Computed values

tin monophosphide (SnP) (I4mm) was studied in r2SCAN with the coupling to phonons, where its Sommerfeld coefficient γ in r2SCAN equals 1.58 mJ/(mol K²).
ScHfAsTe2 (R3m) was studied in r2SCAN+rVV10, where its net magnetic moment equals 0.00 μB/atom.
LaTiSbO6 (P312) was studied in DFT-HSE06, where its calculated least direct gap equals 4.83 eV.
ordered LuMg0.5Cd1.5 (Pmm2) was studied in r2SCAN+rVV10, where its formation energy equals -0.24 eV/atom.
YZn3 (Pnma) was studied in DFT-r2SCAN, where its formation energy equals -0.41 eV/atom. Experimentally, it has a formation enthalpy of -160 kJ/mol (give or take 0.02, extrapolated from higher temperatures, at 298 K, from the vapour pressure of zinc).
Within DFT-r2SCAN, CaIn (Pm-3m) is found to have a width of the hyperbolic range of photon energy of 0.00 eV, a redness a* of 10, a yellowness b* of 2, a least plasma energy over polarisations of 6.38 eV, a share of sunlight that a flat surface absorbs of 33 % and a plasmonic quality −ε1/ε2 at 555 nm of 1.00.
CsCaAs (P4/nmm) was studied in r2SCAN+rVV10, where its Fröhlich coupling α of the electrons equals 1.99, its binding of the electrons' large polaron equals 33.9 meV, its Fröhlich coupling α of the holes equals 4.37, its binding of the holes' large polaron equals 77.1 meV, its static permittivity behind the polarons equals 10.8 and its mean energy of the longitudinal polar phonons equals 17 meV.
Within anisotropic Eliashberg theory in r2SCAN, Mg2IrH3 (P4/mmm) is found to have a superconducting temperature by anisotropic Eliashberg theory in r2SCAN of 0.0 K.
Within r2SCAN+rVV10, Cs3Bi2Br9 (P-3m1) (remark: without LO-TO splitting) is found to have a highest zone-center phonon frequency of 195 cm-1. As measured, Cs3Bi2Br9 (P-3m1) has a highest zone-centre phonon of 190 cm⁻¹ (vacancy-ordered layered perovskite, 300 K, Raman spectroscopy).
Within DFT-HSE06, LiV2ReO9 (P4/n) is found to have a volume of 17.1 Å³/atom.
SrCa2Hg (Cmcm) was studied in DFT-r2SCAN, where its density equals 4.02 g/cm³, its cohesive energy equals 1.93 eV/atom and its states at Fermi level equals 1.08 per eV per atom.
Within DFT-r2SCAN, LiPaF6 (Fm-3m) (gap: own, wavelength: 589, thickness: 500) is found to have a birefringence at 589 nm of 0.000 and a Abbe number of 40.0.